First-principles data

hexagonal NiRu7 [P-6m2] by GFN1-xTB (tight binding) => V/N 13.9 Å^3/atom
triclinic Ba6FeCoC8 [P-1] by r2SCAN => V/N 21.3 Å^3/atom
LaRuIrAsP [C222] by optB86b-vdW => V/N 18.6 Å^3/atom
monoclinic Cd4HgS4Te [Cm], +1.6% biaxial strain in the (001) plane by r2SCAN => V/N 27.5 Å^3/atom
hexagonal MoReTe4 [P-6m2], at 2 GPa by r2SCAN+rVV10 => V/N 24.8 Å^3/atom
monoclinic Cr6In6P2N [C2/m] by PBEsol => V/N 16.6 Å^3/atom
Ni3AuSn2 [P63/mmc], +0.75% biaxial strain in the (0001) plane by MACE-MPA-0 (machine-learned potential) => V/N 17.1 Å^3/atom
rhombohedral SnSe2 [R-3m] by vdW-DF3-opt2 => V/N 26.8 Å^3/atom; vs experiment: SnSe2 (P-3m1): volume = 25.74 Å³/atom (diffraction)
Ti4WC4N [R-3m] by GFN1-xTB (tight binding) => V/N 9.5 Å^3/atom
monoclinic CoNiAl2 [P21/m] by HSE06 => V/N 12.0 Å^3/atom
rhombohedral TcCuF6 [R-3], +0.75% biaxial strain in the (0001) plane by PBEsol => V/N 12.5 Å^3/atom
orthorhombic ordered PtSi0.5Sn0.5 [Fdd2] by PBEsol => V/N 17.5 Å^3/atom
cubic NpCo2 [Fd-3m], +2.25% biaxial strain in the (001) plane by MACE-MPA-0 (machine-learned potential) => V/N 14.5 Å^3/atom; vs experiment: unstrained NpCo2 (Fd-3m): volume = 14.56 Å³/atom (diffraction)
FePt4Ni4 [I4/mmm] by EAM (force field) => V/N 12.4 Å^3/atom
monoclinic Mo2As3 [C2/m], -2% uniaxial strain along [001] by r2SCAN => V/N 17.3 Å^3/atom
rhombohedral ZnSiO3 [R32], -0.5% biaxial strain in the (0001) plane by rigid-ion Morse (force field) => V/N 8.9 Å^3/atom; vs experiment: unstrained ZnSiO3 (C2/c): volume = 11.05 Å³/atom (diffraction)
Mg8TiSi3O16 [Pm] by r2SCAN => V/N 10.5 Å^3/atom
CrPt2In [P4/mmm] by r2SCAN => V/N 16.3 Å^3/atom
hexagonal Nb4Zn3 [P6/mmm] by HSE06 => V/N 16.1 Å^3/atom
orthorhombic Ca3GeO [Imma], -1% uniaxial strain along [100] by r2SCAN => V/N 20.7 Å^3/atom; vs experiment: unstrained Ca3GeO (Pm-3m): volume = 21.14 Å³/atom (diffraction)
triclinic CaGe2O5 [P-1] by r2SCAN => V/N 11.4 Å^3/atom; vs experiment: volume = 11.35 Å³/atom (diffraction)
laitakarite (Bi4Se3) [R-3m], +1% biaxial strain in the (10-10) plane by rVV10 => V/N 32.2 Å^3/atom; vs experiment: unstrained Bi4Se3 (R-3m): volume = 30.08 Å³/atom (diffraction)
tetragonal LuScSi [I4/mmm] by r2SCAN => V/N 21.8 Å^3/atom
rhombohedral AgCu [R-3m], +0.75% uniaxial strain along [0001] by SCAN+rVV10 => V/N 14.3 Å^3/atom
rhombohedral CsPbBr3 [R-3c] by r2SCAN => V/N 41.0 Å^3/atom; vs experiment: CsPbBr3 (Pnma): volume = 39.66 Å³/atom (293 K, diffraction)
orthorhombic In6PSb5 [Pmmm] by PBEsol => V/N 25.0 Å^3/atom
orthorhombic Au2SnBi [Pmmn] by PBEsol => V/N 23.8 Å^3/atom
trigonal MgCd3SeTe3 [P3m1] by r2SCAN => V/N 33.2 Å^3/atom
MgAl2Se4 [R-3m] by r2SCAN+D3(BJ) => V/N 23.8 Å^3/atom
hexagonal LuZr8 [P6/mmm] by MACE-MPA-0 (machine-learned potential) => V/N 23.6 Å^3/atom
wurtzite-derived BeSiN2, +0.75% biaxial strain in the (001) plane by r2SCAN => V/N 8.5 Å^3/atom; vs experiment: unstrained BeSiN2 (Pna21): volume = 8.36 Å³/atom (diffraction)
infinite-layer SrCuO2 [P4/mmm], at 2 GPa by optB88-vdW => V/N 13.2 Å^3/atom